Simulation summary

compound  space group  case  theory  remark  highest phonon wavenumber at q = 0 (without LO–TO splitting) [cm-1]  lab value
Ca3GaO  Pm-3m  -  MACE-MPA-0 (machine-learned potential)  without LO-TO splitting  264  -
Sr₃PbO₄  Amm2  -  SevenNet-0 (machine-learned potential)  without LO-TO splitting  281  -
InAl₂PAs₂  Imm2  at 1 GPa  r²SCAN  without LO-TO splitting  438  -
germanium selenide (GeSe)  R3̄m  +3.6% shear, axes [11̄00] and [112̄0]  rVV10  without LO-TO splitting  240  unstrained GeSe (gamma, hexagonal layered, P63mc): highest zone-centre phonon = 269 cm⁻¹ (Raman spectroscopy)